Within WC, AlWCo4 (F-43m) is found to have a density of states within about 0.2 eV of the Fermi level of 1.427 states/eV per atom and a largest spin moment on one atom of 0.000 μB. MgCdSTe (R3m) ((11-20)-plane biaxial strain: +0.5%) was studied in DFT (PBE), where its volume equals 30 Å³ per atom. Within HSE06@PBE, a sheet of tin disulfide is found to have a calculated band gap of 2.4 eV. Within rSCAN, TaWSe2Te2 (P3m1) ((0001)-plane biaxial strain: +3%) is found to have a density of states within about 0.2 eV of the Fermi level of 0.489 states/eV per atom. GaAl2N3 (I-4m2) was studied in PBE+D3(BJ), where its calculated band gap equals 3.1 eV. As measured, GaAl2N3 (alloy, P63mc) has a band gap of 4.87 eV (film, optical transmittance and reflectance). TaSb2BiO10 (Amm2) was studied in DFT (PBEsol), where its calculated band gap equals 0.9 eV. Zn2Hg3SeTe4 (Imm2) was studied in PET-MAD-S 1.6 (machine-learned potential), where its volume equals 31 Å³ per atom. Within DFT (PBEsol), Pb2BiVO6 (P4/mmm) (P = 6 GPa) (remark: not the ground state) is found to have a volume of 13 Å³ per atom. When Pb2BiVO6 (Pc) at ambient pressure is measured, the volume is 16.36 Å³/atom (diffraction). Within EAM (force field), fcc Fe (Fm-3m) is found to have a volume of 12 Å³ per atom. In the lab, it shows a volume of 11.58 Å³/atom (diffraction). In8Sb5As3 (Pm) was studied in PET-OMat-S (machine-learned potential), where its lowest optical phonon at the zone centre (negative if imaginary) equals 31.61 cm⁻¹. spinel cadmium indate ((001)-plane biaxial strain: +0.8%) was studied in DFT (PBE), where its volume equals 15 Å³ per atom. In experiments on unstrained CdIn2O4 (Fd-3m), the volume is 13.75 Å³/atom (diffraction). Within DFT (PBE), CoNi2Al (R3m) is found to have a formation energy of -0.1 eV per atom. Sc2AlN3 (I4/mmm) (-1.2% biaxial strain in the (110) plane) was studied in PET-OMat-S+D3(BJ) (machine-learned potential), where its volume equals 10 Å³ per atom. Within Stillinger-Weber (force field), Cd3Hg3S4Se2 (Cm) is found to have a lowest optical phonon at the zone centre (negative if imaginary) of 50.21 cm⁻¹. NaNiHf2F11 (C2/m) was studied in PBE+U, where its lattice constant a equals 9.113 Å, its lattice constant b equals 6.746 Å, its lattice constant c equals 7.750 Å and its β of the conventional cell equals 115.9 °. Within DFT (PBEsol), Pb3CdSe4 (C2/m) ((100)-plane biaxial strain: -1.5%) is found to have an electron effective mass of 0.18 electron masses.